1. NaAlNBr (R3m): r²SCAN+rVV10 computed VBM–CBM gap 0.00 eV
2. 6H-SiC (P6_3mc), under 12 GPa pressure, initially P63mc polymorph no. 2: PW91 (remark: doubtful: it includes the strain energy of another functional's geometry) enthalpy relative to the P63mc phase (form 1) -0.060 meV atom⁻¹
3. CdHg3Zn2S6 (P3m1): SevenNet-l3i5 (machine-learned potential) Hill-averaged shear modulus GH 16.21 GPa, Young's modulus E in the Hill approximation 44.25 GPa, C11 73.61 GPa, C12 45.62 GPa, C13 38.97 GPa, C33 99.37 GPa
4. Al4ZrC4 (P-3m1): DFT (PBE) unit cell dimension a 3.352 Å, unit-cell parameter c 22.09 Å, mass per unit volume 3.819 g/cm3, ⟨dNN⟩ 2.050 Å, min. Al–1NN distance 1.930 Å, maximum distance from Al to its first-shell neighbors 2.207 Å; vs experiment: a = 3.325, c = 21.972 Å (X-ray powder diffraction)